We ran SevenNet-0 (machine-learned potential) on tetragonal Ag4In3SbO4S4 (space group I4mm) and found that its formation energy from the elements is -0.64 eV atom⁻¹.
When Sb2STe2 (space group Cm) is calculated with rev-vdW-DF2, the mean atomic volume is 29.5 Å³/atom.
We ran TM on tetragonal SrCoCdGa2 (space group P4/mmm) and found that its formation energy from the elements is -0.21 eV atom⁻¹.
When trigonal MgGeTeO6 (space group P312) (on the lattice of CdGeTeO6) is calculated with MN15, the calculated electronic band gap is 6.32 eV.
When tetragonal Ta5MoSi2 (space group P-4m2) is calculated with PET-OMat-S (machine-learned potential), the mean atomic volume is 16.5 Å³/atom.
We ran r2SCAN+D3(BJ) on monoclinic C6H4Br2O2S (space group Pc) (-2% biaxial strain in the (001) plane) and found that its harmonic mean of the directional hole effective masses is 4.146 m_0, its E(ε) − E(0) is 0.736 meV per atom and its average of the two in-plane principal stresses (tension taken as positive) is -0.445 GPa.
When orthorhombic H4PdO2I2 (space group Pmna) (at 2.5 GPa) is calculated with G0W0+BSE, the median optical transition energy is 3.877 eV.
When TiFeSb (space group P63mc) is calculated with optB88-vdW, the mean density of states in a window of roughly ±0.2 eV centred on E_F is 0.746 states/eV per atom, the electron spin polarization in an energy window around E_F is -73.57 % and the largest atomic spin magnetic moment is 1.105 μB.
We ran DFT (r2SCAN) on monoclinic Ba3SrCu4O8 (space group Cm) (+3% biaxial strain in the (010) plane, other dimensions held) and found that its average of the two in-plane principal stresses (tension taken as positive) is 5.527 GPa.
When cubic TaRuCoGa (space group F-43m) (-1% biaxial strain in the (111) plane) is calculated with HISS, the calculated electronic band gap is 0.00 eV.
We ran rev-vdW-DF2 on rhombohedral CdP2 (space group R3m) and found that its mean density of states in a window of roughly ±0.2 eV centred on E_F is 0.105 states/eV per atom.
When hcp Al (space group P63/mmc) (+5.4% shear strain between [0001] and [11-20]) is calculated with WC, the mean density of states in a window of roughly ±0.2 eV centred on E_F is 0.424 states/eV per atom, the mean Fermi velocity ⟨v_F⟩ is 14.45 10⁵ m/s and the σ_shear is 0.530 GPa.
We ran r2SCAN+SOC on tetragonal ScRhSnAl4 (space group P4/mmm) (+1% biaxial strain in the (100) plane, other dimensions held) and found that its mean density of states in a window of roughly ±0.2 eV centred on E_F is 0.306 states/eV per atom.
We ran N12-SX on cubic Ba2BiTaO6 (space group Fm-3m) and found that its calculated electronic band gap is 3.91 eV. Experimentally, Ba2BiTaO6 (R-3) has a band gap of 3.2 eV (film, 40 nm, optical absorption).
When orthorhombic Ge2Si11C (space group Imm2) is calculated with DFT (r2SCAN) (remark: doubtful: the gap is so narrow that the bands may be crossed or inverted), the calculated electronic band gap is 0.02 eV.
When trigonal GaAs5Se6Te3 (space group P3m1) (+3% biaxial strain in the (0001) plane, other dimensions held) is calculated with MACE-MPA-0+D3(BJ) (machine-learned potential), the E(ε) − E(0) is 15.01 meV per atom and the average of the two in-plane principal stresses (tension taken as positive) is 3.072 GPa.
When tetragonal LaRu2In2B (space group P4/mmm) is calculated with BEEF-vdW, the formation energy from the elements is -0.33 eV atom⁻¹.
We ran DFT (r2SCAN) on rhombohedral In4GaSb5 (space group R-3m) (at 1 GPa) and found that its mean atomic volume is 26.8 Å³/atom.
We ran DFT (r2SCAN) on cubic Rb2SiH6 (space group Fm-3m) (-1% biaxial strain in the (111) plane) and found that its harmonic mean of the directional hole effective masses is 1.438 m_0, its E(ε) − E(0) is 0.482 meV per atom and its average of the two in-plane principal stresses (tension taken as positive) is -0.407 GPa.
When tetragonal Sr4CaZn (space group P4/mmm) (-1.2% biaxial strain in the (001) plane) is calculated with DFT (r2SCAN), the mean density of states in a window of roughly ±0.2 eV centred on E_F is 1.154 states/eV per atom, the E(ε) − E(0) is 1.079 meV per atom and the average of the two in-plane principal stresses (tension taken as positive) is -0.350 GPa.
We ran WC on tetragonal PbLiSeF (space group P4/nmm) and found that its bulk elastic modulus is 54 GPa.
We ran BEEF-vdW on trigonal CaLaPd2As2 (space group P-3m1) (-0.75% biaxial strain in the (0001) plane) and found that its mean density of states in a window of roughly ±0.2 eV centred on E_F is 0.254 states/eV per atom.
We ran PBEsol+DMFT on Cu2CoI4 (space group Fmm2) and found that its calculated electronic band gap is 2.75 eV.
When tetragonal NbW7 (space group P4/mmm) (+2.4% uniaxial strain along [110]) is calculated with DFT-PBEsol, the mean atomic volume is 16.0 Å³/atom.